Compound; Space group; Case; Method; Remark; Result; measured
ordered Mg0.5Cd1.5SnO3; No. 156; on the lattice of MgCd3Zn2O6; WC; -; calculated bandgap energy 0.00 eV; -
ordered Sr0.5Ca0.5TiO3; No. 123; -; GGA-PBEsol; -; "G_VRH 112.6 GPa; aggregate Young's modulus Y (VRH) 281.5 GPa; elastic stiffness c11 356.0 GPa; elastic stiffness c12 105.7 GPa; elastic stiffness c13 102.4 GPa"; -
Sc2PBr; P4/mmm; -; GGA-PBE; -; atomic volume 18.9 Å³ per atom; -
Ga7P5As2; No. 160; +3% biaxial strain in the (10-10) plane; revPBE+D3; -; "energy relative to the unstrained structure 18.58 meV per atom; direction-averaged in-plane stress σ_ip (positive for tension) 4.355 GPa"; -
Sr2ZrSnO6; No. 38; -; r²SCAN; doubtful; calculated bandgap energy 3.42 eV; -
Nb6PtPd; No. 123; -0.5% biaxial strain in the (110) plane; PET-OMAD-S (machine-learned potential); -; atomic volume 16.7 Å³ per atom; -
FeTaO2S2; No. 10; -; PET-OMat-S (machine-learned potential); -; Debye temperature derived from elastic moduli 379.7 K; -
ordered Hg0.5Zn0.5S; No. 186; -; vdW-DF2; -; heat of formation -0.59 eV per atom; -
La5In3; No. 193; -; PET-MAD-S 1.6 (machine-learned potential); without LO-TO splitting; highest optical phonon frequency at Γ 117 cm-1; -
ZnSnPAs; Pmm2; -0.5% uniaxial strain along [010]; rev-vdW-DF2; -; "energy relative to the unstrained structure 0.736 meV per atom; applied uniaxial stress (σ > 0 for tension) -0.505 GPa"; -
Sc2Pd3Al3; No. 115; +2.25% biaxial strain in the (001) plane; GGA-PBEsol; -; "density of electronic states g(E) within roughly 0.2 eV on either side of the Fermi level 0.778 states/eV per atom; energy relative to the unstrained structure 6.830 meV per atom; direction-averaged in-plane stress σ_ip (positive for tension) 2.669 GPa"; -
CuSbC2O6; No. 148; -; GGA-PBEsol; -; directional harmonic mean hole mass ⟨1/m_h*⟩⁻¹ 2.474 m₀; -
ordered Sn0.2Si0.8C; No. 156; -; GGA-PBEsol; -; heat of formation 0.05 eV per atom; -
rock-salt TmAs; Fm-3m; -; r²SCAN; -; "average Fermi velocity 1.202 10⁵ m/s; spin polarization around the Fermi energy -90.08 %; largest on-site spin moment 1.627 μB"; -
bcc Ni; -; -; LDA; -; net spin moment 0.49 μB per atom; Ni (bcc, Im-3m): saturation moment per atom 0.52 μB (film under 3.5 nm thick on GaAs(001))
LaLuAl2O6; No. 155; +2.4% biaxial strain in the (0001) plane, other dimensions held; HSE06@PBE; doubtful: the result may have an error that comes from the set-up or the analysis; calculated bandgap energy 6.76 eV; -
ordered Al0.75In0.25N; No. 8; +0.75% uniaxial strain along [010]; r²SCAN; doubtful; directional harmonic mean hole mass ⟨1/m_h*⟩⁻¹ 1.032 m₀; -
ordered AlP0.5As0.5; No. 8; -; GFN1-xTB (tight binding); -; atomic volume 21.5 Å³ per atom; -
Co2Cu; P4/mmm; -; RPBE; -; calculated bandgap energy 0.00 eV; -
VAsCl; No. 38; -4.5% biaxial strain in the (100) plane; vdW-DF; -; "density of electronic states g(E) within roughly 0.4 eV on either side of the Fermi level 0.568 states/eV per atom; spin polarization around the Fermi energy 5.10 %"; -
WC-type TaAs; -; -; GGA-PBE; without LO-TO splitting; highest optical phonon frequency at Γ 243 cm-1; TaAs (I41md): highest zone-centre phonon 261 cm⁻¹ (at room temperature, by polarised Raman scattering, on a single crystal)
LaSb3O9; C2221; -; GGA-PBEsol; -; "calculated density 4.715 g/cm3; mean nearest-neighbour (NN) spacing 1.913 Å; lattice parameter a 9.458 Å; b-axis lattice constant 12.23 Å; length of lattice vector c 7.894 Å; average of the 4 shortest interatomic distances from the Sb site 1.901 Å"; -
TiNb2MoN4; P-3m1; -0.5% biaxial strain in the (0001) plane; PET-OMat-S (machine-learned potential); -; atomic volume 10.5 Å³ per atom; -
YNb; No. 8; -; MACE-MPA-0 (machine-learned potential); doubtful: it relaxed to a cell whose proportions differ from the given one's by over 8%; "G_VRH 15.87 GPa; aggregate Young's modulus Y (VRH) 44.23 GPa; VRH Poisson's ratio 0.393; speed of sound (longitudinal, polycrystalline) 3.839 km/s; transverse sound velocity v_t of the polycrystalline aggregate 1.612 km/s; Debye temperature derived from elastic moduli 186.3 K"; -